According to PET-OMat-S (machine-learned potential), In4Al2P3As3 (Pmm2) (-3% biaxial strain in the (001) plane) has a volume of 25.1 Å3/atom.
According to PBE, Ta5C6 (P63/mcm) has a volume of 12.0 Å3/atom.
According to PET-OMAD-S (machine-learned potential), hexagonal SiSn (P6₃/mmc) has a bulk modulus B of 57 GPa.
At the PBEsol level, monoclinic SnZn₄SeTe₄ (Cm) shows a ρ_calc of 6.182 g/cm3, a mean distance to the closest neighbouring atom of 2.617 Å, a unit cell dimension a of 7.404 Å, a lattice parameter b of 4.054 Å, a length of lattice vector c of 17.43 Å and a lattice angle β of the conventional cell of 95.44 °.
According to optB88-vdW, orthorhombic NiCo₂B (Pnma) ((001) plane strained biaxially by +2.25%, remaining dimensions unchanged) has a magnetic moment per atom of 0.61 μB/atom.
At the GFN1-xTB (tight binding) level, wurtzite indium(III) nitride (P6₃mc) ((112̄0) plane strained biaxially by +1%, remaining dimensions unchanged) shows a lowest q = 0 optical phonon frequency ν_opt (minus sign if imaginary) of 68.69 1/cm.
According to revPBE, orthorhombic InGaAlP₃ (Imm2) ((001) in-plane biaxial strain of +2%) has a conduction-band effective mass of 0.11 m_0.
According to PBEsol, α-sodium cobalt oxide has a bulk modulus B of 152 GPa.
At the r²SCAN level, hexagonal Cu₂SeTe (P6̄m2) (uniaxial strain ∥ [0001]: -0.8%) shows a volume of 18.7 Å3/atom.
At the PBEsol level, NaMo2O4 (I41/amd) shows a volume of 11.5 Å3/atom.
According to PBE, tetragonal SnSb₂S₂Te₂ (I4̄m2) has a unit cell dimension a of 6.035 Å, a length of lattice vector c of 11.12 Å, a ρ_calc of 5.587 g/cm3 and a mean distance to the closest neighbouring atom of 2.873 Å.
At the HSEsol level, a 2D sheet of GeSSe (remark: doubtful) shows a VBM depth below vacuum of 6.58 eV.
At the r²SCAN level, orthorhombic Au₂Ag₇Sn₃ (Amm2) (sheared by +1.2% between the [010] and [100] axes) shows a calculated band gap of 0.00 eV.
At the SevenNet-l3i5 (machine-learned potential) level, tetragonal Cu₃Co₂Ni (P4/mmm) shows a formation enthalpy of 0.10 eV atom⁻¹.
At the PBE level, Li5Nb4O8 (F-43m) (remark: doubtful: the cells may differ in a second way, such as a distortion that only some of them made, so their differences needn't come from the stated change) shows a volume of 9.6 Å3/atom.
According to LAK, rhombohedral Pb₂SSe (R3̄m) has a calculated Eg^dir of 1.093 eV. As measured, PbS0.5Se0.5 (alloy, Fm-3m) has a band gap of 0.33 eV (300 K).